Within DFT-PBEsol, YScN2 (P4/mmm) is found to have an average volume per atom of 13 Å^3/atom.
Within DFT-PBEsol, LiCoPO4 (I-4) is found to have an average volume per atom of 12 Å^3/atom. Experiment gives LiCoPO4 (Pnma) a volume of 10.12 Å³/atom (298 K, diffraction).
GeSb2Se4 (R3m) was studied in rev-vdW-DF2, where its average volume per atom equals 26 Å^3/atom.
Within PET-MAD-S 1.6 (machine-learned potential), Ta (Im-3m) is found to have an average volume per atom of 18 Å^3/atom. Experimentally, it has a volume of 18.06 Å³/atom (diffraction).
ordered SnS1.75Se0.25 (Cm) was studied in PBE+D3(BJ), where its average volume per atom equals 23 Å^3/atom.
Within PET-OMat-S (machine-learned potential), Ti4Fe3Co (Im-3m) is found to have an average volume per atom of 13 Å^3/atom.
Within DFT-r2SCAN, ordered CdTe0.25S0.25Se0.5 (Cm) is found to have an average volume per atom of 30 Å^3/atom.
ZrO2 (Pca21) was studied in DFT-r2SCAN, where its average volume per atom equals 11 Å^3/atom. Experiment gives it a volume of 11.28 Å³/atom (diffraction).
In2O3 (C2/m) was studied in PET-OMat-S (machine-learned potential), where its average volume per atom equals 14 Å^3/atom. When In2O3 (R-3c) is measured, the volume is 12.61 Å³/atom (diffraction).
Within PET-OMat-S (machine-learned potential), ordered In0.8Ga0.2As (Imm2) is found to have an average volume per atom of 28 Å^3/atom.
Within DFT-PBEsol, LaScTiBiO6 (Pm) is found to have an average volume per atom of 14 Å^3/atom.
scheelite-type YVO4 (I41/a) was studied in PET-OMat-S (machine-learned potential), where its average volume per atom equals 12 Å^3/atom. Experiment gives YVO4 (I41/amd) a volume of 13.28 Å³/atom (diffraction).
diamond cubic Si (Fd-3m) was studied in AM05, where its average volume per atom equals 20 Å^3/atom. As measured, it has a volume of 20.02 Å³/atom (diffraction).
HfSnO4 (P21/m) was studied in DFT-r2SCAN, where its average volume per atom equals 12 Å^3/atom.
anti-NiAs-type NbN was studied in DFT-PBE, where its average volume per atom equals 11 Å^3/atom. Experiment gives it a volume of 10.55 Å³/atom (diffraction).
SnSi2N4 (P21/m) was studied in DFT-PBEsol, where its average volume per atom equals 12 Å^3/atom.
Within DFT-PBE, InSb3Se2Te4 (Cm) is found to have an average volume per atom of 33 Å^3/atom.
alpha-Ti was studied in DFT (LDA), where its average volume per atom equals 16 Å^3/atom. In the lab, it shows a volume of 17.66 Å³/atom (diffraction).
Within DFT (LDA), MnNiZn2 (P4/mmm) is found to have an average volume per atom of 12 Å^3/atom.
ordered Mg0.2Cd0.4Zn0.4Te (Imm2) was studied in DFT-PBEsol, where its average volume per atom equals 31 Å^3/atom.
Au2Ag7In2Sn (Amm2) was studied in DFT-PBE, where its average volume per atom equals 20 Å^3/atom.
Within DFT-r2SCAN, ordered Cd0.75Zn0.25Se0.5Te0.5 (Cmm2) is found to have an average volume per atom of 30 Å^3/atom.
Within DFT-PBE, ZrWTe8 (P422) is found to have an average volume per atom of 31 Å^3/atom.
Within optB88-vdW, SeS5 (C2) is found to have an average volume per atom of 25 Å^3/atom.
ZnTe was studied in DFT-PBE, where its average volume per atom equals 30 Å^3/atom. In experiments on it, the volume is 28.22 Å³/atom (diffraction).
Within DFT-PBEsol, AgZn2 (P63/mmc) is found to have an average volume per atom of 15 Å^3/atom.
Within DFT-PBEsol, NaO3Cl (P21/m) is found to have an average volume per atom of 14 Å^3/atom. In experiments on NaO3Cl (P21/c), the volume is 14.67 Å³/atom (diffraction).
ordered Sn0.25Si0.5Ge0.25O2 (Pm) was studied in SevenNet-0 (machine-learned potential), where its average volume per atom equals 10 Å^3/atom.
BeCdSn2P4 (I-4) was studied in PET-MAD-S 1.6 (machine-learned potential), where its average volume per atom equals 23 Å^3/atom.
ordered Hf0.5Ti0.5Si (P21/m) was studied in PET-OMAD-S (machine-learned potential), where its average volume per atom equals 16 Å^3/atom.
ordered CoP0.5As0.5 (Pmn21) was studied in SevenNet-l3i5 (machine-learned potential), where its average volume per atom equals 12 Å^3/atom.
Within DFT-PBEsol, face-centered cubic Zn is found to have an average volume per atom of 14 Å^3/atom. Experiment gives Zn (P63/mmc) a volume of 15.21 Å³/atom (diffraction).